Within r2SCAN, the point defect W_Ge (6-fold site) in γ-Ge3N4 in Fd-3m (1 out of 24) (remark: doubtful) is found to have a max. atomic spin moment ms of 1.020 Bohr magnetons.
Within HSE06, Rb2LiCrBr6 in P-3m1 is found to have a max. atomic spin moment ms of 3.030 Bohr magnetons.
Cs2LiCrI6 in P-3m1 was studied in PBEsol, where its max. atomic spin moment ms equals 3.029 Bohr magnetons.
The neutral point defect V_Ba (6-fold site) in 6H hexagonal perovskite Ba3SrTa2O9 (periodic cell with 30 atoms) was studied in PBEsol, where its max. atomic spin moment ms equals 0.259 Bohr magnetons.
Within r2SCAN, Bi substituting for V (site 3 of 3) in Ba2V3O9 in P21 (1 in 6) (remark: doubtful) is found to have a max. atomic spin moment ms of 0.000 Bohr magnetons.
TiMn2S6 in P-3m1 was studied in HSE06, where its max. atomic spin moment ms equals 3.527 Bohr magnetons.
Mn2Ga2S5 in P-3m1 was studied in r²SCAN+rVV10 (remark: not the ground state), where its max. atomic spin moment ms equals 4.474 Bohr magnetons.
Within BEEF-vdW, the neutral point defect V_Ni (site 2 of 3) in SrLa2Ni9 in R-3m (periodic cell with 36 atoms) is found to have a max. atomic spin moment ms of 0.007 Bohr magnetons.
CoAs2O6(10-11) in P-31m (6.1-Å-thick slab) was studied in HSE06 (remark: not the ground state), where its max. atomic spin moment ms equals 2.698 Bohr magnetons.
Co2CrS4 in P-42m was studied in HSE06 (remark: doubtful), where its max. atomic spin moment ms equals 2.281 Bohr magnetons.
Within N12, Zn2VO4 in Imma is found to have a max. atomic spin moment ms of 0.965 Bohr magnetons.
Ca5CoO6 in C2/m was studied in r²SCAN+rVV10, where its max. atomic spin moment ms equals 2.668 Bohr magnetons.
Experimentally, V5S8 (C2/m) has an ordered moment of 1.5 μB (for V, neutron diffraction). V5S8 in C2/m was studied in r2SCAN, where its max. atomic spin moment ms equals 1.928 Bohr magnetons.
Measurements on CaV2O4 (antiferromagnetic low-temperature phase, P21/c) find an ordered moment of 1.06 μB (for V, neutron powder diffraction). CaV2O4 in I41/amd was studied in optPBE-vdW, where its max. atomic spin moment ms equals 1.689 Bohr magnetons.
NiGeO3(0001) in R-3 (13.6-Å-thick slab) was studied in N12, where its max. atomic spin moment ms equals 1.518 Bohr magnetons.
Within r²SCAN+rVV10, La3CoGaS7 in P63 is found to have a max. atomic spin moment ms of 2.484 Bohr magnetons.
Within r2SCAN, N substituting for O (site 2 of 3) in BaHfAs2O8 in C2/m (1 in 24) (remark: doubtful: two programs disagree under PBEsol) is found to have a max. atomic spin moment ms of 0.592 Bohr magnetons.
Mg3MnO4 in Pmmm was studied in WC+U, where its max. atomic spin moment ms equals 4.448 Bohr magnetons.
The (101) surface of MnFe2F8 in I-42m (4.3 Å film) was studied in HISS (remark: not the ground state), where its max. atomic spin moment ms equals 4.408 Bohr magnetons.
Within HSE06, the point defect C_O (4-fold site) in fergusonite YNbO4 in C2/c (1 out of 16) (remark: doubtful) is found to have a max. atomic spin moment ms of 1.060 Bohr magnetons.
MnBiS2Cl(010) in Pnma (7.7-Å-thick slab) was studied in r2SCAN (remark: not the ground state), where its max. atomic spin moment ms equals 4.449 Bohr magnetons.
rhombohedral NdOF was studied in HSE06, where its max. atomic spin moment ms equals 2.888 Bohr magnetons.
Within rVV10, V3O7 in Pmmn (remark: doubtful: the moment doesn't fit the electron count, so bands are partly filled on this k-mesh) is found to have a max. atomic spin moment ms of 0.331 Bohr magnetons.
Within LDA, Mo2VSe2Te4 in P3m1 (remark: doubtful: the moment doesn't fit the electron count, so bands are partly filled on this k-mesh) is found to have a max. atomic spin moment ms of 0.745 Bohr magnetons.
Within r2SCAN, SrFeO6I in P312 (remark: not the ground state) is found to have a max. atomic spin moment ms of 4.056 Bohr magnetons.
A neutral He interstitial in Ba2Cu2CoO2S2 in I4/mmm (36-atom cell) was studied in r2SCAN, where its max. atomic spin moment ms equals 2.368 Bohr magnetons.
Within PBEsol, the point defect Nb_Hf in NaBiHf2O6 in C2/m (1 out of 6) (remark: doubtful: differences from other cells or methods may come from unequal k-meshes, smearings or other settings) is found to have a max. atomic spin moment ms of 0.387 Bohr magnetons.
Within HSE06, AuCrTe2 in R-3m is found to have a max. atomic spin moment ms of 3.263 Bohr magnetons.
A (11-20) film of KIrF6 (about 8 Å thick (on the ordered crystal's own axes)) was studied in r2SCAN, where its max. atomic spin moment ms equals 1.339 Bohr magnetons.
An ultrathin sheet of TiCl3 was studied in PBEsol, where its max. atomic spin moment ms equals 0.722 Bohr magnetons.
The point defect Ti_Sr in SrWO4 in C2/c (1 out of 4) was studied in PBEsol (remark: doubtful), where its max. atomic spin moment ms equals 1.137 Bohr magnetons.
Within LDA, a sheet of Mg2NiBr6 in C2/m (2 layers) is found to have a max. atomic spin moment ms of 1.334 Bohr magnetons.